First-principles data

Task: estimate the r²SCAN result for strontium aluminum tantalate (I4/m).
Answer: calculated smallest direct gap 4.184 eV

Q: What does PBEsol+D3(BJ)-ATM+SOC give for rutile tin dioxide?
A: The calculated smallest direct gap is 1.048 eV.
In the lab, SnO2 (P42/mnm) shows a band gap of 3.6 eV (tetragonal).

Q: What does HSE06 give for K$_{4}$TlF$_{5}$ (I4) (on the lattice of Rb4TlF5)?
A: The calculated smallest direct gap is 5.832 eV.

Q: What does DD-r2SCANH+SOC give for Ga5P3As2 (Cm) (at 3 GPa)?
A: The calculated smallest direct gap is 2.482 eV.
Experimentally, GaP0.6As0.4 (alloy, F-43m) has a smallest direct gap of 2.16 eV (polycrystal, 1e+17 carriers per cm³, 300 K, electroreflectance).

Task: estimate the r²SCAN result for Na$_{2}$TeSOF$_{4}$ (Cm).
Answer: calculated smallest direct gap 2.627 eV

Task: estimate the LDA result for AgLiZnTe$_{2}$ (P3m1) (on the lattice of NaLiZnTe2).
Answer: calculated smallest direct gap 0.374 eV

Task: estimate the mBJ result for AlBNP (P3m1) (at 20 GPa).
Answer: calculated smallest direct gap 2.652 eV

Q: What does TASK give for RbMgBiCl6 (P312)?
A: The calculated smallest direct gap is 5.408 eV.

Q: What does TPSSh give for InBN$_{2}$ (P-4m2)?
A: The calculated smallest direct gap is 1.472 eV.

Task: estimate the HSE06 result for Y6TeS12 (R-3).
Answer: calculated smallest direct gap 0.332 eV

Task: estimate the HSE06 result for SiSn (P-6m2) (at 2 GPa).
Answer: calculated smallest direct gap 0.764 eV

Task: estimate the DD-r2SCANH result for Sr$_{2}$CN$_{2}$F$_{2}$ (P-3m1).
Answer: calculated smallest direct gap 6.884 eV

Task: estimate the GW (G0W0@r2SCAN) result for MgZn$_{2}$PBr$_{3}$ (Pm) (on the lattice of CdZn2PBr3).
Answer: calculated smallest direct gap 3.494 eV

Q: What does HSE06 give for In2Al2PAs3 (P3m1)?
A: The calculated smallest direct gap is 1.561 eV.

Task: estimate the HSE06 result for OsSi$_{4}$P$_{4}$ (P1).
Answer: calculated smallest direct gap 2.596 eV

Q: What does HSE06 give for Zn4SSe2Te (Amm2)?
A: The calculated smallest direct gap is 1.672 eV.

Q: What does r²SCAN give for chalcopyrite magnesium silicon arsenide (I-42d) (+1.5% biaxial strain in the (001) plane)?
A: The calculated smallest direct gap is 1.399 eV.
In experiments on unstrained MgSiAs2 (I-42d), the optical gap is 1.83 eV (at an unstated temperature).

Task: estimate the DD-r2SCANH result for open-framework silicon (Si24) (Cmcm) (-0.8% uniaxial strain along [010]).
Answer: calculated smallest direct gap 1.133 eV
In experiments on unstrained Si (Cmcm), the smallest direct gap is 1.51 eV (single crystal, optical absorption).

Q: What does TPSSh give for KHBr$_{2}$ (R-3m) (-3.6% uniaxial strain along [1-100])?
A: The calculated smallest direct gap is 5.604 eV.

Q: What does r2SCAN+SOC give for Ca$_{3}$Ga$_{2}$P$_{4}$ (C2/c)?
A: The calculated smallest direct gap is 1.412 eV.

Q: What does HSE06 give for cubic perovskite rubidium calcium chloride?
A: The calculated smallest direct gap is 6.554 eV.

Task: estimate the HSE06 result for AlGa2B2P5 (R3m) (at 1.5 GPa).
Answer: calculated smallest direct gap 1.994 eV

Task: estimate the rVV10 result for SnSi$_{7}$ (P-4m2) (+0.5% biaxial strain in the (001) plane).
Answer: calculated smallest direct gap 0.395 eV

Q: What does HSE06+D3(BJ) give for HfSn3S3Se5 (P3m1) (+1% uniaxial strain along [11-20])?
A: The calculated smallest direct gap is 1.493 eV, the energy relative to the unstrained cell is 0.858 meV/atom and the uniaxial stress, positive in tension is 1.155 GPa.